Calculated properties

Task: estimate the WC result for BaCa2PbSe (P4/mmm, No. 123).
Answer: elastic constant C33 85.83 GPa and elastic constant C44 8.83 GPa

Q: What does r²SCAN+D3(BJ) give for GeSi3C6 (Cm, No. 8)?
A: The density of states within about 0.2 eV of the Fermi level is 0.082 states/eV per atom.

Task: estimate the HSE06@PBE result for Zr7P4O8 (P-1) (+0.5% uniaxial strain along [010]).
Answer: calculated smallest direct gap 1.670 eV

Task: estimate the DFT-PBEsol result for Mg3Zn4O7 (R3m, No. 160) (R3m order with 43% unlike pairs).
Answer: calculated smallest direct gap 1.096 eV

Task: estimate the DFT-PBEsol result for Chevrel-phase Mo6SnS8 (+0.8% uniaxial strain along [0001]).
Answer: energy relative to the unstrained cell 0.600 meV/atom and uniaxial stress, positive in tension 1.400 GPa

Q: What does AM05 give for a nanosheet of LiFeI4?
A: The electron affinity is 5.42 eV.

Q: What does vdW-DF2 give for BiCrS2Br2 (Pmm2, No. 25)?
A: The density of states within about 0.2 eV of the Fermi level is 0.225 states/eV per atom, the spin polarisation near the Fermi level is 99.80 % and the largest spin moment on one atom is 3.165 μB.

Q: What does DFT-PBEsol give for cubic lanthanum cobalt oxide?
A: The density is 7.556 g/cm³, the mean distance to the nearest neighbour is 2.047 Å, the lattice constant a is 3.780 Å and the mean distance from the Co site to its 6 nearest neighbours is 1.890 Å.
As measured, LaCoO3 (Pm-3m) has a = 3.82 Å (diffraction). As measured, LaCoO3 (perovskite, R-3c) has a density of 7.3 g/cm³ (from unit-cell volume).

Q: What does DFT-PBE give for AuCu3-type LaBi3?
A: The density is 10.04 g/cm³, the mean distance to the nearest neighbour is 3.551 Å, the lattice constant a is 5.022 Å and the mean distance from the Bi site to its 12 nearest neighbours is 3.551 Å.
Experiment gives LaBi3 (Pm-3m) a = 4.99 Å.

Q: What does PET-OMAD-S+D3(BJ) (machine-learned potential) give for Mg2CdZnSe4 (P3m1, No. 156)?
A: The elastic constant C44 is 11.49 GPa, the Poisson's ratio (Hill average) is 0.380, the longitudinal speed of sound in a polycrystal is 4.048 km/s, the transverse speed of sound in a polycrystal is 1.778 km/s and the elastic Debye temperature is 204.9 K.

Task: estimate the DFT-PBEsol result for WTiO4 (Cmmm, No. 65) (-1.5% biaxial strain in the (100) plane, other dimensions held).
Answer: density of states within about 0.2 eV of the Fermi level 0.563 states/eV per atom, energy relative to the unstrained cell 9.948 meV/atom and mean in-plane stress, positive in tension -10.37 GPa

Task: estimate the DFT-PBE result for hcp magnesium metal (P6_3/mmc, No. 194).
Answer: volume 22.8 Å³ per atom
As measured, Mg (P63/mmc) has a volume of 23.24 Å³/atom (diffraction).

Q: What does PBEsol+D3(BJ) give for c-sodium tetrathioantimonate?
A: The hole mass (harmonic mean over directions) is 0.951 m_e.

Q: What does MS2 give for AgBi2S3Br (P21/m) (-1.2% uniaxial strain along [100])?
A: The calculated smallest direct gap is 1.431 eV.

Task: estimate the DFT (LDA) result for titanium mononitride (P6_3/mmc, No. 194) (on the lattice of ZrN).
Answer: density of states within about 0.2 eV of the Fermi level 0.464 states/eV per atom

Q: What does DFT (r2SCAN) give for ZrSiC2 (R3m, No. 160) (remark: without LO-TO splitting)?
A: The highest zone-center phonon frequency is 777 cm⁻¹.

Q: What does GLLB-SC give for BaHgF4 (R-3m, No. 166) (remark: doubtful)?
A: The hole mass (harmonic mean over directions) is 3.034 m_e.

Task: estimate the GW (G₀W₀@PBE) result for InGa3N4 (P3m1, No. 156).
Answer: calculated band gap 1.43 eV
When In0.25Ga0.75N (alloy, wurtzite, P63mc) is measured, the band gap is 2.71 eV (film, spectroscopic ellipsometry).

Q: What does HSE03 give for SiWO5 (I4mm)?
A: The calculated smallest direct gap is 2.811 eV.

Task: estimate the DFT-PBEsol result for Ba2TiSnO6 (Amm2, No. 38).
Answer: lattice constant a 8.060 Å, lattice constant b 5.790 Å, lattice constant c 5.815 Å, density 6.574 g/cm³ and mean distance to the nearest neighbour 2.125 Å

Q: What does MS2 give for Mo2SeTe3 (Pm)?
A: The calculated band gap is 0.00 eV.

Task: estimate the DFT-PBE result for RhCu (Pm-3m, No. 221) (remark: without LO-TO splitting).
Answer: highest zone-center phonon frequency 230 cm⁻¹

Q: What does DFT-PBEsol give for Cr3TaCN3 (P3m1, No. 156)?
A: The density of states within about 0.2 eV of the Fermi level is 0.413 states/eV per atom.

Q: What does DFT-PBE give for Ru4Co3 (R3) (at 10 GPa) (remark: doubtful)?
A: The density of states within about 0.2 eV of the Fermi level is 1.342 states/eV per atom.